Simulation summary

We ran HSE06 on monoclinic Ti2Tl2O7 in C2 and found that its calculated band gap Eg is 3.3 eV. We ran HSE06 on hexagonal KTaF6 (potassium hexafluorotantalate(V)) in P6_3/mmc and found that its calculated band gap Eg is 8.7 eV. We ran HSE06 on tetragonal ThNI (thorium nitride iodide) in P4/nmm and found that its calculated band gap Eg is 3.7 eV. We ran HSE06 on rhombohedral AgF3 (silver(III) fluoride) in R-3c and found that its calculated band gap Eg is 2.2 eV. We ran HSE06 on monoclinic Au2TlSeBr in P2_1/m and found that its calculated band gap Eg is 1.7 eV. We ran r2SCAN on monoclinic U3ON2 in C2/m and found that its calculated band gap Eg is 0.0 eV. We ran r2SCAN+rVV10 on monoclinic P8Cl in C2/m and found that its calculated band gap Eg is 1.2 eV. When monoclinic CrPd2O5 in C2/m is calculated with r2SCAN, the calculated band gap Eg is 0.5 eV. In the lab, Na0.5Bi0.5TiO3 (alloy, R3c) shows an optical gap of 3.03 eV (ceramic, direct-gap Tauc extrapolation, UV-visible Tauc plot). When tetragonal NaBiTi2O6 (BNT) in P4mm is calculated with r2SCAN+rVV10, the calculated band gap Eg is 2.8 eV. We ran HSE06 on monoclinic LiAsTe2 in Cc and found that its calculated band gap Eg is 0.7 eV. We ran r2SCAN+rVV10 on rhombohedral In2ZnNaS4 in R-3m and found that its calculated band gap Eg is 0.0 eV. When sanbornite (barium disilicate) is calculated with DD-r2SCANH with spin-orbit coupling, the calculated band gap Eg is 8.8 eV. We ran HSE06 on orthorhombic HgPbO2F2 in Fdd2 and found that its calculated band gap Eg is 0.9 eV. When trigonal Be2SrAs2 in P-3m1 is calculated with PBE, the calculated band gap Eg is 0.6 eV. We ran r2SCAN+U on tetragonal MnKSbO4 in P4/nmm and found that its calculated band gap Eg is 0.8 eV. When monoclinic Ba2CN2Cl2 in C2/m is calculated with HSE06, the calculated band gap Eg is 5.2 eV. When Gd2FeI2 in P-3m1 is calculated with HSE06, the calculated band gap Eg is 0.0 eV. When HgBr2 (Cmc21) is measured, the band gap is 3.3 eV. When HgBr2 in Cmc21 is calculated with HSE06, the calculated band gap Eg is 3.5 eV. We ran HSE06 on monoclinic BePb2F6 in C2/c and found that its calculated band gap Eg is 6.1 eV. When hexagonal ThTl2F6 in P-62m is calculated with HSE06, the calculated band gap Eg is 4.8 eV. We ran HSE06 on tetragonal NaLuW2O8 (NaLuW) in I-4m2 and found that its calculated band gap Eg is 5.6 eV. When CaHfF6 in Fm-3m is calculated with HSE06, the calculated band gap Eg is 9.5 eV. When tetragonal CoCs2F5 in I4mm is calculated with r2SCAN, the calculated band gap Eg is 1.2 eV. We ran DD-r2SCANH on monoclinic Na4CO3F2 in C2 and found that its calculated band gap Eg is 8.8 eV. We ran HSEsol on Cs2AgCuBr6 in Cmmm and found that its calculated band gap Eg is 0.0 eV. Measurements on RhI3 (C2/m) find an optical gap of 1.2 eV (powder). When RhI3 in C2/m (no spin) is calculated with r2SCAN+rVV10, the calculated band gap Eg is 1.1 eV. As measured, VB2 (P6/mmm) has a band gap of 0 eV (a metal, no gap). When VB2 in I41/amd is calculated with PBE, the calculated band gap Eg is 0.0 eV. When tetragonal Ru11Hf5B4 in P4/m is calculated with r2SCAN, the calculated band gap Eg is 0.0 eV. When monoclinic HeCdV2O6 in C2/m is calculated with HSE06, the calculated band gap Eg is 4.1 eV. We ran HSE06 on rhombohedral Mo2AcLaN6 in R3 and found that its calculated band gap Eg is 1.9 eV. We ran r2SCAN on orthorhombic Sr3Li4Sb4 in Immm and found that its calculated band gap Eg is 0.0 eV. We ran PBE0 on hexagonal ThBaF6 in P-6 and found that its calculated band gap Eg is 9.8 eV.